Compound, Space group, System, Theory, Remark, Result, experiment
Ba₂FeTaO₆, Fm-3m, -, PBEsol, -, mean atomic volume 13 Å3/atom, -
MgNiTi₄O₈, F-43m, -, PET-OMat-S (machine-learned potential), -, lowest optical phonon frequency at Γ (imaginary shown as negative) 130.8 cm^-1, -
CrMn₃O₈, C2/m, "ε_[001] = +1.6%, uniaxial", optB88-vdW, -, magnetic moment 0.1 μB per atom, -
MgZrBi2, R-3m, -, PBEsol, -, cell parameter a 4.132 Å; unit-cell edge length c 21.77 Å; calculated density 8.258 g/cm³; mean nearest-neighbor separation 2.993 Å; d_min(Mg–first shell) 3.005 Å; maximum first-shell Mg–neighbour separation r_max 3.005 Å, -
NbTi₂W₃N₆, P3m1, -, PET-OMAD-S (machine-learned potential), -, G_VRH 196.4 GPa; VRH-averaged elastic modulus E 490.6 GPa; elastic tensor component C11 532.6 GPa; elastic tensor component C12 197.4 GPa; elastic tensor component C13 207.0 GPa; elastic tensor component C33 662.2 GPa, -
Te₂MoS₉, Cmmm, -, HSE06, -, calculated E_g 0.0 eV, -
GaBAsSb, Pmm2, -, PET-OMat-S (machine-learned potential), -, mean atomic volume 21 Å3/atom, -
Ta₂O₅, C2/m, -, SevenNet-0 (machine-learned potential), doubtful: it relaxed to a cell whose proportions differ from the given one's by over 8%, mean atomic volume 19 Å3/atom, Ta2O5 (Pmmm): volume = 12.73 Å³/atom (diffraction)